First-principles data

revPBE+D3(BJ) gives a Mg atom occupying a Ga lattice site (site 2 of 2) in InGaAlAs3 (Cm) (1/6 substitution) a computed largest E_g near the Fermi energy of 0.765 eV and a computed highest occupied to lowest unoccupied eigenvalue gap of 0.000 eV.
DFT (PBEsol) gives InSi2VO8 (I-4m2) a computed largest E_g near the Fermi energy of 0.977 eV and a computed highest occupied to lowest unoccupied eigenvalue gap of 0.977 eV.
LDA+U gives a neutral missing Mn atom in spinel MnRh2O4 (28 atoms/cell) (remark: doubtful: the moment doesn't fit the electron count, so bands are partly filled on this k-mesh) a computed largest E_g near the Fermi energy of 0.517 eV and a computed highest occupied to lowest unoccupied eigenvalue gap of 0.000 eV.
DFT (PBEsol) gives a F atom occupying an O lattice site in ZnO (zinc(II) oxide) (I4/mmm) (-0.8% (001) epitaxial strain, dopant fraction 1/16) a computed largest E_g near the Fermi energy of 0.451 eV and a computed highest occupied to lowest unoccupied eigenvalue gap of 0.000 eV. Experimentally, undoped ZnO (phase not stated) has a band gap of 3.2 eV (probably optical gap).
DFT (PBE) gives a neutral O vacancy (4-fold site) in A-type Y2O3 (P-3m1) (under +1% of biaxial strain in the (0001) plane, 30-atom cell) a computed largest E_g near the Fermi energy of 2.697 eV and a computed highest occupied to lowest unoccupied eigenvalue gap of 1.048 eV. Experiment gives undoped Y2O3 (cubic, Ia-3) a band gap of 5.6 eV.
PBE0@PBE gives MgInAlO4 (R3m) a computed largest E_g near the Fermi energy of 4.775 eV and a computed highest occupied to lowest unoccupied eigenvalue gap of 4.775 eV.
hybrid DFT (HSE06) gives diamond cubic silicon (Fd-3m) a computed largest E_g near the Fermi energy of 1.249 eV and a computed highest occupied to lowest unoccupied eigenvalue gap of 1.249 eV. In experiments on it, the band gap is 1.1 eV (bulk).
DFT (r2SCAN) predicts that a Se atom occupying a P lattice site (next to 2 Ga and 2 In) in ordered In0.75Ga0.25P (Amm2) (x_Se = 25%) has a computed largest E_g near the Fermi energy of 0.380 eV and a computed highest occupied to lowest unoccupied eigenvalue gap of 0.000 eV. In the lab, In0.75Ga0.25P (P63mc) shows a band gap of 1.6 eV (nanostructure, 10 K, photoluminescence assigned to band-to-band emission).
TPSS gives a neutral missing N atom (next to 4 Si) in ordered Ge0.5Si2.5N4 (R-3m) (28 atoms/cell) a computed largest E_g near the Fermi energy of 0.954 eV and a computed highest occupied to lowest unoccupied eigenvalue gap of 0.000 eV.
HSE06@PBE predicts that alpha-Si3N4 (P31c) has a computed largest E_g near the Fermi energy of 6.131 eV and a computed highest occupied to lowest unoccupied eigenvalue gap of 6.131 eV. When it is measured, the optical gap is 5.6 eV (powder, diffuse reflectance edge).
B3LYP gives ordered In0.5Al0.5N (I-42d) a computed largest E_g near the Fermi energy of 2.998 eV and a computed highest occupied to lowest unoccupied eigenvalue gap of 2.998 eV. As measured, In0.5Al0.5N (alloy, wurtzite, P63mc) has an optical gap of 2.56 eV (film, sputtered on sapphire, degenerate n-type 10^20-10^21 cm-3, Burstein-Moss shifted).
HSE06@PBE gives an As atom occupying a Bi lattice site (site 2 of 2) in ZnBi2SnO6 (R3) (1/8 substitution) a computed largest E_g near the Fermi energy of 4.349 eV and a computed highest occupied to lowest unoccupied eigenvalue gap of 4.349 eV.
DFT (PBEsol) gives a N atom occupying an O lattice site (site 1 of 2) in YSi2NbO8 (I-4) (1/16 substitution) a computed largest E_g near the Fermi energy of 1.394 eV and a computed highest occupied to lowest unoccupied eigenvalue gap of 0.863 eV.
DFT (PBEsol) gives a neutral missing Zn atom (next to 4 S) in MgZn3S3Se (R3m) (32 atoms/cell) a computed largest E_g near the Fermi energy of 1.828 eV and a computed highest occupied to lowest unoccupied eigenvalue gap of 0.000 eV.
HSE03 gives KBa3Ru2O9 (P63/mmc) a computed largest E_g near the Fermi energy of 1.605 eV, a computed highest occupied to lowest unoccupied eigenvalue gap of 0.000 eV and a maximum site-projected spin moment of 1.232 μB.
MS2 gives a Sb atom occupying a Ge lattice site (next to 3 Ge and 1 Si) in GeSi2 (P3m1) (1/12 substitution) a computed largest E_g near the Fermi energy of 0.630 eV and a computed highest occupied to lowest unoccupied eigenvalue gap of 0.000 eV.
hybrid DFT (HSE06) gives Sb substituting for Se in WMoS3Se (R3m) (under -1.5% of biaxial strain in the (0001) plane (on the ordered crystal's own axes), 1 in 4) a computed largest E_g near the Fermi energy of 0.981 eV and a computed highest occupied to lowest unoccupied eigenvalue gap of 0.000 eV.
hybrid DFT (HSE06) gives a Bi atom occupying a Ge lattice site in HfGeO4 (hafnium germanate) (Cmmm) (1/4 substitution) a computed largest E_g near the Fermi energy of 2.043 eV and a computed highest occupied to lowest unoccupied eigenvalue gap of 0.000 eV.
r²SCAN+rVV10 predicts that a Pb atom occupying an In lattice site in a sheet of ordered In0.5Ga0.5Se (1/8 substitution) has a computed largest E_g near the Fermi energy of 0.704 eV and a computed highest occupied to lowest unoccupied eigenvalue gap of 0.596 eV.
DFT (r2SCAN) predicts that a neutral Ga-on-Sc antisite in ScGaN2 (P3m1) (36-atom cell) has a computed largest E_g near the Fermi energy of 2.535 eV and a computed highest occupied to lowest unoccupied eigenvalue gap of 2.535 eV.
HSE03 gives PbSnO2 (Pmm2) a computed largest E_g near the Fermi energy of 0.720 eV and a computed highest occupied to lowest unoccupied eigenvalue gap of 0.720 eV.
DFT (r2SCAN) gives ZrTiGe2O8 (Immm) a computed largest E_g near the Fermi energy of 1.937 eV and a computed highest occupied to lowest unoccupied eigenvalue gap of 1.937 eV.
HSE06@PBE predicts that Li7TaO6 (R3) has a computed largest E_g near the Fermi energy of 6.383 eV and a computed highest occupied to lowest unoccupied eigenvalue gap of 6.383 eV.
PBE0@PBE predicts that Zr3PtS8 (R-3m) has a computed largest E_g near the Fermi energy of 1.818 eV and a computed highest occupied to lowest unoccupied eigenvalue gap of 1.818 eV.